DFT results

Compound, Symmetry, System, Method, Remark, Result, experiment
AuCu₅, -, "(10-10) film, about 12 Å thick ({11-20} on the underlying hexagonal axes), with Ni for the outermost Cu", PBEsol, -, N(E) within ~0.2 eV of E_F 0.756 states/eV per atom; spin polarisation of the electronic states near the Fermi level -32.56 %; largest on-site spin moment 0.297 Bohr magnetons, -
ScAgGa, -, "(100) film, about 9 Å thick ({11-20} on the underlying hexagonal axes), with Mg for the outermost Ag", r2SCAN, -, N(E) within ~0.2 eV of E_F 0.789 states/eV per atom, -
RhPdZnGa, -, "(110) film, about 8 Å thick", rev-vdW-DF2, -, work function φ 5.08 eV, -
Sn₄BiTe₅, No. 87, -, LDA, -, N(E) within ~0.2 eV of E_F 0.446 states/eV per atom, -
IrGaGe₂, No. 63, -, LDA, -, N(E) within ~0.2 eV of E_F 0.214 states/eV per atom, -
Fe₄IrAl₅, -, "(110) film, about 8 Å thick, with Ga for the outermost Al", HSE12, doubtful, work function φ 4.84 eV, -
MgCdZn₂O₄, No. 65, "point defect N_O (next to 2 Cd, 2 Mg and 2 Zn), 1 in 16", r2SCAN+D4, -, substitution energy E_sub 5.12 eV, -
InSbSe, -, sheet, HSE06, -, calculated widest band gap in the vicinity of the Fermi level 2.016 eV; calculated energy gap between occupied and unoccupied states 2.016 eV, -
Ir₂CoNiAl₄, No. 123, "point defect Fe_Ni, 1 in 4", PBEsol, -, substitution energy E_sub 0.40 eV, -
In₃Al₃PAs₅, No. 1, "neutral point defect Alᵢ, 36-atom cell, from the pure elements", HSE06, doubtful: it includes the strain energy of another functional's geometry, formation enthalpy 3.62 eV, -
TaSn3S6Se2, Pm, -, PET-MAD-S 1.6 (machine-learned potential), doubtful: it includes the strain energy of another functional's geometry, enthalpy of formation -0.63 eV/atom, -
Ba3In2O6, I4/mmm, "Sr substituting for Ba (22-fold site), 1 in 9", HSE06, -, calculated widest band gap in the vicinity of the Fermi level 2.139 eV; calculated energy gap between occupied and unoccupied states 2.139 eV, "undoped Ba3In2O6 (tetragonal, I4/mmm): band gap = 2.8 eV (powder)"
Ba₄IrRh₃Sb₄F₄, No. 121, -, r2SCAN, -, mean atomic volume 22.8 Å3/atom, -
Hf2S3Se, Pm, "sheet, 2 layers", r2SCAN+D3(BJ), -, energy of cleavage 0.34 J/m^2, -
Ti₂Co₂Al(100) surface, No. 127, 13.5 Å film, LDA, -, calculated band gap E_g 0.00 eV, -
ZrIrSi, -, "(100) film, about 13 Å thick, with Pb for the outermost Si", r2SCAN, -, N(E) within ~0.2 eV of E_F 0.687 states/eV per atom, -
CaCr2HfO6, R3, "neutral Ca vacancy, 40-atom cell, from the pure elements", r2SCAN, doubtful, formation enthalpy 7.82 eV, -
Nb₂MoCo(110) surface, No. 225, 6.6 Å film, PBEsol, -, calculated band gap E_g 0.00 eV, -
ZrTiMo₂Ge₂, No. 31, -, PET-OMat-S (machine-learned potential), -, polycrystalline shear wave velocity 3.414 km/s; elastic Debye temperature θ_D 441.3 K, -
Ni₃Sn₄, No. 166, -, HSE06, -, N(E) within ~0.4 eV of E_F 0.303 states/eV per atom, -
K₂VBr₆, -, "(111) film, about 12 Å thick (on the ordered crystal's own axes), with Rb for the outermost K", PBEsol, -, nearest-neighbor distance averaged over all atoms 2.698 Å; out-of-plane distance between the outermost atoms 8.747 Å; nearest-neighbour distance from a substitution site to the rest of the slab 3.471 Å, -
HoNi₂Ge₂, No. 139, -, SevenNet-l3i5 (machine-learned potential), not the ground state, mean atomic volume 16.1 Å3/atom, -
PtSbSe, P213, "(001) surface, 9.5 Å film", rev-vdW-DF2, -, work function φ 4.80 eV, -
Ti6Ir5, Cmmm, -, PET-OMat-S (machine-learned potential), -, B_0 193 GPa, -